Simulation summary

- Ni5SbTe2 [I4/mmm, tetragonal]: r²SCAN+rVV10 E_form -0.19 eV per atom
- Al2PAs [P-4m2, tetragonal], P = 2 GPa: PBEsol+D3(BJ) theoretical electronic band gap 1.02 eV
- PtNiMnSc [F-43m, cubic]: GGA-PBEsol electronic DOS in a window of about ±0.2 eV centered on the Fermi energy 0.676 states/eV per atom, average Fermi velocity 4.630 10⁵ m/s, spin polarization ratio near the Fermi energy -18.93 %, C11 140.5 GPa, C12 154.5 GPa, C44 66.61 GPa
- Ga3In4P7 [R3m, rhombohedral]: GW (G0W0 from r²SCAN) theoretical minimum direct band gap 1.597 eV
- ZnLa2Ca [P4/mmm, tetragonal], -0.8% (100) biaxial strain: MS-PBEl volume 33.5 Å3/atom
- Al3CuCo2 [Cmmm, orthorhombic]: GGA-PBEsol volume 11.8 Å3/atom
- ZnCu2Cl4 [P-42m, tetragonal], with the lattice vectors of Cu2ZnBr4: AM05 (remark: without LO-TO splitting) top zone-centre optical mode 239 cm-1
- CaSr3F8 [Pm-3m, cubic]: GGA-PBEsol volume 15.2 Å3/atom
- Hf2TiS4Se2 [P3m1]: HSE06+D3(BJ) volume 21.0 Å3/atom
- copper metavanadate (CuV2O6) [P-1, triclinic], +1% [001] uniaxial strain, lateral dimensions fixed: rev-vdW-DF2+U maximum atom-resolved spin moment 0.752 μ_B; vs expt.: unstrained CuV2O6 (triclinic, P-1): ordered moment = 0.7 μB (for Cu, 0 K, powder neutron diffraction with NMR extrapolation)
- AlIn7P8 [F-43m, cubic]: PET-MAD-S 1.6+D3(BJ) (machine-learned potential) (remark: without LO-TO splitting) top zone-centre optical mode 379 cm-1
- In2ScYN4 [P4mm, tetragonal]: SevenNet-l3i5+D3(BJ) (machine-learned potential) E_form -0.91 eV per atom